With HSEsol, we obtain for cubic SrF$_2$ (Fm-3m) a static dielectric constant of 6.8. Experimentally, it has a static permittivity of 6.45 (single crystal, 300 K, at 8.5 GHz). Calculations on BrNaO3 (P2_13, no. 198) with r2SCANh yield a Debye temperature of 321 K. Experimentally, BrNaO3 (P213) has a Debye temperature of 300 K (300 K, from elastic constants, Hill average from single-crystal elastic constants, ultrasonic pulse). With r2SCAN+rVV10, we obtain for Na2Ti3O7 (P21/m) (remark: the highest polar mode's) a TO phonon at Γ of 917 cm⁻¹. Calculations on berndtite (SnS$_2$) (P-3m1) (geometry from r2SCAN plus rVV10 nonlocal correlation) with r2SCAN yield an electronic permittivity of 6.72. Measurements on it find an electronic permittivity of 5.7 (along c, infrared reflectivity). Calculations on Na3Sn2ClF6 (R-3c) with HSE06 yield a formation energy of -2.45 eV/atom. Calculations on Li2WO3(TeO3) (P21/c) with B3LYP yield a volume of 12.8 Å³/atom. Measurements on it find a volume of 12.21 Å³/atom (293 K, diffraction). With r2SCAN0, we obtain for EuZnGeS$_4$ (Fddd) a volume of 23.3 Å³/atom. As measured, it has a volume of 23.04 Å³/atom (296 K, diffraction). With HSE06, we obtain for β-GeS$_2$ (P2$_1$/c) (remark: it relaxed far from the starting structure) a formation energy of -0.41 eV/atom. In experiments on it, the formation enthalpy is -125 kJ/mol (at 298 K, by fluorine bomb calorimetry). Calculations on C-type Gd$_2$O$_3$ with vdW-DF3-opt2 yield a lattice constant a of 10.787 Å. In experiments on it, a = 10.813 Å. With CAM-B3LYP, we obtain for Na$_2$SrGeS$_4$ (R3c) (geometry optimized with r2SCAN) a computed least direct gap of 6.64 eV. In the lab, Na2SrGeS4 (R3c) shows a band gap of 3.8 eV (powder, optical absorption edge). Calculations on La$_4$FeSb$_2$Se$_{10}$ (Pbcm) with PBE0 (remark: in its own antiferromagnetic order) yield a net magnetic moment of 0.00 μB/atom. Calculations on zinc-blende GaN with AM05 (remark: without LO-TO splitting) yield a highest zone-center phonon frequency of 535 cm-1. Experiment gives GaN (F-43m) a highest zone-centre phonon of 552 cm⁻¹. With r2SCAN+D3, we obtain for rock-salt NbC (Fm-3m) a bulk modulus of 320 GPa. Experiment gives NbC (Fm-3m) a bulk modulus of 296 GPa. With r2SCANh, we obtain for Ba$_3$Er$_2$P$_4$S$_{16}$ (Pbcn) (remark: 4f levels left out) a computed band gap of 3.41 eV. With B3LYP, we obtain for orthorhombic SiS2 (Ibam) (remark: it relaxed far from the starting structure) a computed band gap of 4.88 eV. Calculations on SmBiW$_2$O$_9$ (Pnma) with B3LYP yield a formation energy of -2.50 eV/atom.